DFT results

Q: What does r2SCAN meta-GGA give for Be substituting for Si in ZrSiO4 (I41/amd) (12.5% Be)?
A: The calculated widest gap in the density of states around E$_{F}$ is 4.648 eV and the calculated ε(lowest unoccupied) − ε(highest occupied) is 0.000 eV.
Experimentally, undoped ZrSiO4 (body-centred tetragonal, I41/amd) has a band gap of 6.5 eV (approximate).

Q: What does HSE06 hybrid DFT give for SnS$_{2}$ (Fd-3m)?
A: The calculated widest gap in the density of states around E$_{F}$ is 2.091 eV and the calculated ε(lowest unoccupied) − ε(highest occupied) is 2.091 eV.
Measurements on SnS2 (P-3m1) find a band gap of 2.17 eV.

Task: estimate the r2SCAN meta-GGA result for HfCuTlS$_{3}$ (Cmcm).
Answer: calculated widest gap in the density of states around E$_{F}$ 1.056 eV and calculated ε(lowest unoccupied) − ε(highest occupied) 1.056 eV

Task: estimate the DFT (PBEsol) result for a neutral Te vacancy (site 1 of 6) in Cd4HgZnTe6 (Cm) (36-atom cell).
Answer: calculated widest gap in the density of states around E$_{F}$ 0.708 eV and calculated ε(lowest unoccupied) − ε(highest occupied) 0.708 eV

Q: What does DD-PBE0 give for RhKRb$_{2}$Cl$_{6}$ (P-3m1)?
A: The calculated widest gap in the density of states around E$_{F}$ is 6.161 eV and the calculated ε(lowest unoccupied) − ε(highest occupied) is 6.161 eV.

Q: What does r2SCAN+D3(BJ)-ATM give for V$_{Se}$ (q = 0) in Zn$_{7}$S$_{5}$Se$_{2}$ (Imm2) (28 atoms per supercell)?
A: The calculated widest gap in the density of states around E$_{F}$ is 2.227 eV and the calculated ε(lowest unoccupied) − ε(highest occupied) is 2.227 eV.

Task: estimate the r2SCAN meta-GGA result for S$_{O}$ (next to 3 Cd and 1 Zn) in ZnCd$_{2}$O$_{3}$ (Imm2) (dopant: S, 6.67%).
Answer: calculated widest gap in the density of states around E$_{F}$ 0.309 eV and calculated ε(lowest unoccupied) − ε(highest occupied) 0.309 eV

Task: estimate the RS-DDH+SOC result for AgAlO2 (Pna21).
Answer: calculated widest gap in the density of states around E$_{F}$ 3.153 eV and calculated ε(lowest unoccupied) − ε(highest occupied) 3.153 eV
Experiment gives it a band gap of 2.95 eV (orthorhombic β).

Q: What does HSE06 hybrid DFT give for Ge$_{S}$ in 2H beta-CuCNS (1-in-8 replacement)?
A: The calculated widest gap in the density of states around E$_{F}$ is 1.366 eV and the calculated ε(lowest unoccupied) − ε(highest occupied) is 0.000 eV.
Experiment gives undoped CuCNS (P63mc) a band gap of 3.6 eV.

Q: What does DFT (PBEsol) give for a neutral Cu interstitial in KB2SbO6 (R-3) (40-atom cell) (remark: doubtful: the moment doesn't fit the electron count, so bands are partly filled on this k-mesh)?
A: The calculated widest gap in the density of states around E$_{F}$ is 2.263 eV and the calculated ε(lowest unoccupied) − ε(highest occupied) is 0.000 eV.

Q: What does HSE06 hybrid DFT give for SnSrO$_{3}$ (Cmcm)?
A: The calculated widest gap in the density of states around E$_{F}$ is 4.131 eV and the calculated ε(lowest unoccupied) − ε(highest occupied) is 4.131 eV.
When SnSrO3 (Pnma) is measured, the band gap is 4.0 eV (approximate value).

Q: What does B3LYP give for S$_{O}$ (next to 6 Ca) in MgCa$_{3}$O$_{4}$ (P4/mmm) (1-in-16 replacement)?
A: The calculated widest gap in the density of states around E$_{F}$ is 5.445 eV and the calculated ε(lowest unoccupied) − ε(highest occupied) is 5.445 eV.

Task: estimate the HSE03 result for AuSr$_{4}$N$_{2}$I (R-3m).
Answer: calculated widest gap in the density of states around E$_{F}$ 1.335 eV and calculated ε(lowest unoccupied) − ε(highest occupied) 1.335 eV

Task: estimate the HSE06 hybrid DFT result for Sr$_{Ba}$ (site 1 of 2) in WBa$_{2}$O$_{5}$ (Pnma) (1-in-8 replacement).
Answer: calculated widest gap in the density of states around E$_{F}$ 4.359 eV and calculated ε(lowest unoccupied) − ε(highest occupied) 4.359 eV
In the lab, undoped WBa2O5 (Pnma) shows a band gap of 3.9 eV (powder, UV-vis diffuse reflectance).

Task: estimate the HSE06 hybrid DFT result for MgO$_{8}$Cl$_{2}$ (P2$_{1}$/c).
Answer: calculated widest gap in the density of states around E$_{F}$ 7.952 eV and calculated ε(lowest unoccupied) − ε(highest occupied) 7.952 eV

Task: estimate the evGW0@r2SCAN result for Ca$_{2}$SCl$_{2}$ (R-3m).
Answer: calculated widest gap in the density of states around E$_{F}$ 6.704 eV and calculated ε(lowest unoccupied) − ε(highest occupied) 6.704 eV